DFT results

According to HSE06 hybrid DFT, Ba3BSbO3 [P63/mmc] has a calculated minimum direct band gap of 2.452 eV.

At the SOGGA11-X level, zinc-blende SiGe [F-43m] (+2% biaxial strain in the (110) plane, other dimensions held) shows a calculated minimum direct band gap of 3.576 eV.

At the HSE06 hybrid DFT level, BaMg2O3 [Immm] (+0.8% biaxial strain in the (100) plane) shows a calculated minimum direct band gap of 4.890 eV.

At the RS-DDH level, CdZn4S5 [R3m] (+1.8% shear strain between [0001] and [11-20]) shows a calculated minimum direct band gap of 2.934 eV. Experiment gives CdZn4S5 (alloy, F-43m) a band gap of 3.25 eV (film, 190 nm, optical absorption).